{"formula": "MgZnO2", "sg": "Pmmn, orthorhombic", "case": "biaxially strained by +1% in the (100) plane", "xc": "MN12-SX", "calculated smallest direct gap [eV]": 4.747, "experiment": "MgZnO2 (alloy, P63mc): band gap = 4.5 eV (film)"}
{"formula": "SnGeSe4", "sg": "C2, monoclinic", "case": "ε = -3% along [100], all other strain components zero", "xc": "r²SCANh", "calculated smallest direct gap [eV]": 2.415, "energy relative to the unstrained cell [meV/atom]": 2.276, "uniaxial stress, positive in tension [GPa]": -0.837}
{"formula": "SnC2N4", "sg": "Pn-3m, cubic", "xc": "DD-r²SCANH", "calculated smallest direct gap [eV]": 7.766}
{"formula": "Bi2SiO5", "sg": "Cmc21", "case": "-2% uniaxial strain along [100]", "xc": "DD-r²SCANH", "calculated smallest direct gap [eV]": 4.678}
{"formula": "SiH", "sg": "P-3m1, trigonal", "xc": "MN12-SX", "calculated smallest direct gap [eV]": 2.803}
{"formula": "CsH2PO3S", "sg": "Cm, monoclinic", "xc": "hybrid DFT (HSE06)", "calculated smallest direct gap [eV]": 5.891}
{"formula": "CsBrF6", "sg": "R-3m, rhombohedral", "case": "+2.25% biaxial (11-20) strain at constant perpendicular cell length", "xc": "hybrid DFT (HSE06)", "calculated smallest direct gap [eV]": 5.355}
{"formula": "rock-salt GaN", "sg": "Fm-3m, cubic", "xc": "r²SCAN0", "calculated smallest direct gap [eV]": 5.195, "experiment": "GaN (wurtzite, P63mc): band gap = 3.44 eV (300 K)"}
{"formula": "SiGe", "sg": "P-4m2, tetragonal", "case": "under uniaxial strain of +2% in the [100] direction", "xc": "HSE12s", "calculated smallest direct gap [eV]": 0.867}
{"formula": "In2Ga2PAs3", "sg": "P3m1, trigonal", "case": "ε = +3.6% along [0001], all other strain components zero", "xc": "CAM-B3LYP", "calculated smallest direct gap [eV]": 2.382, "energy relative to the unstrained cell [meV/atom]": 15.27, "uniaxial stress, positive in tension [GPa]": 5.425}
{"formula": "Sr3SiO5", "sg": "P-43m, cubic", "case": "using the Ba3SiO5 cell parameters", "xc": "GW (G₀W₀@HSE06)", "calculated smallest direct gap [eV]": 4.930}
{"formula": "BaSr2CaS4", "sg": "P2/m", "xc": "hybrid DFT (HSE06)", "calculated smallest direct gap [eV]": 3.306}
{"formula": "MgO2", "sg": "Pa-3, cubic", "case": "-4.5% biaxial (001) strain at constant perpendicular cell length", "xc": "GAM", "calculated smallest direct gap [eV]": 4.561, "experiment": "MgO2 (Pa-3): optical gap = 4.41 eV (nanostructure, UV-Vis absorption)"}
{"formula": "KLiTlSb", "sg": "R3m, rhombohedral", "case": "using the RbLiTlSb cell parameters", "xc": "HSE12", "calculated smallest direct gap [eV]": 1.372}
{"formula": "MgZnSe2", "sg": "R3m, rhombohedral", "xc": "RS-DDH", "calculated smallest direct gap [eV]": 2.883}
{"formula": "Na2LaO6I", "sg": "R-3, rhombohedral", "case": "biaxially strained by +2% in the (11-20) plane", "xc": "TASK", "calculated smallest direct gap [eV]": 3.825}